First-principles data

## Ni2BeSi2P (R3m)
r²SCAN results
formation enthalpy: -0.38 eV/atom

## FeVF6 (R-3), start: r²SCAN
spin-polarised G0W0@r²SCAN results
G0W0 quasiparticle energy of the lowest unoccupied d level measured from EC (r2SCAN start): 0.00 eV

## MgZr2OsCu2 (P-3m1)
r²SCAN results
ρ: 8.72 g cm⁻³
cohesive energy: 5.10 eV/atom
density of states at the Fermi level: 0.41 per eV per atom

## chalcopyrite magnesium germanium arsenide
r²SCAN+rVV10 results
ρ: 4.20 g cm⁻³
energy above the convex hull of competing phases: 13 meV atom⁻¹
cohesive energy: 3.34 eV/atom

## B2O3 (Cmcm)
a learned potential, on a structure that the potential relaxed and DFT didn't results
volume of the MLFF-optimized structure without DFT optimization: 9.68 Å³/atom
formation energy from a machine-learning potential on its own relaxed structure without DFT relaxation: -2.636 eV/atom
machine-learned force field energy above the hull of competing phases (MLFF-optimised geometry, not optimised by DFT): 51 meV atom⁻¹
lab value: B2O3 (P3121): volume 9.05 Å³/atom (diffraction); B2O3 (phase not stated): formation enthalpy -1263.6 kJ/mol, or -2.6193 eV/atom (298 K)

## matlockite-type yttrium oxychloride
r²SCAN+rVV10 results
formation enthalpy: -3.50 eV/atom
lab value: formation enthalpy -1005 kJ/mol (powder, 298 K, solution calorimetry in 4 N HCl)

## HfGeTe (P4/nmm)
r²SCAN results
volume: 23.7 Å³/atom
lab value: volume 21.22 Å³/atom (diffraction)

## BaSnS3 (Pnma)
HSEsol results
volume: 23.8 Å³/atom

## Rb4IBr3 (Im-3m)
rev-vdW-DF2 results
ρ: 4.04 g cm⁻³
energy above the convex hull of competing phases: 24 meV atom⁻¹

## Co2TeO6 (P4_2/mnm)
r²SCAN+U+rVV10 results
ρ: 6.62 g cm⁻³
energy above the convex hull of competing phases: -11 meV atom⁻¹

## EuSbSiO6 (P312)
PBEsol results
f-electron excitation energy to the unoccupied bands in the Hubbard-I approximation: 8.6 eV

## copper niobium selenide (Cu3NbSe4) (P-42m)
vdW-DF-cx results
ρ: 5.89 g cm⁻³

## CdCr8Ge3S16 (P-4m2)
r²SCAN results
total magnetic moment per atom: 0.86 μB/atom

## thallium vanadium sulfide (Tl3VS4) (I-43m)
r²SCAN results
computed bandgap energy: 2.18 eV
lab value: band gap 1.76 eV (cubic, photoconductivity)

## MnTaO4 (P-1)
r²SCAN+U+rVV10 results
maximum atomic magnetic moment μ_max: 3.32 μB
Js: 0.00 T
energy by which FM order is favored over the best competing order: -15 meV per magnetic atom

## CsPbBiF6 (C2/m)
r²SCAN results
volume: 18.7 Å³/atom